Ba3B10O17Br2 (C2/c): theory against experiment

Volume
- calculated, r2SCAN: 13.39 Å³/atom
- lab: 13.26 Å³/atom (293 K, diffraction)